crystal & system & functional & VRH Poisson's ratio & vL (polycrystal) [km/s] & shear sound speed (polycrystalline) [km/s] & θD from the mean sound velocity [K] & observed \\
\hline
zinc-blende indium monophosphide & -1.5% axial strain in the [001] direction & DFT (PBEsol) & 0.296 & 4.814 & 2.591 & 293.6 & unstrained InP (F-43m): Poisson's ratio 0.292 (isotropic average of measured elastic constants), longitudinal speed of sound 5.13 km/s, transverse speed of sound 3.08 km/s, Debye temperature 425 K (quoted as acoustic-phonon Debye temperature, approximate) \\
Na3As-type trilithium phosphide & +1% biaxial strain parallel to (11-20) & DFT (PBEsol) & 0.158 & 7.532 & 4.798 & 642.5 & - \\